Computed values

Compound	Space group	System	Functional	Remark	Result	experimental value
sodalite-type Al₆Ca₄O₁₃	-	carbon replacing aluminum (C_Al), 1 in 12	rev-vdW-DF2	doubtful: it includes the strain energy of another functional's geometry	substitutional energy 7.47 eV	-
(112̄0) InAgSe₂ surface	No. 160	8.6 Å film	HSE03	-	theoretical Eg^dir 1.355 eV	bulk InAgSe2 (I-42d): band gap = 1.2 eV (powder, optical band gap)
Zn₂Ge₂AsSb₃	No. 5	-	PET-OMat-S (machine-learned potential)	-	cell volume per atom 28.0 Å3/atom	-
FrTl2Cl3	I4/mmm	neutral Tl-on-Fr antisite, 30-atom cell	DD-PBE0	-	theoretical largest energy gap near the Fermi level 5.165 eV; theoretical energy of the lowest unoccupied state relative to the highest occupied state 5.165 eV	-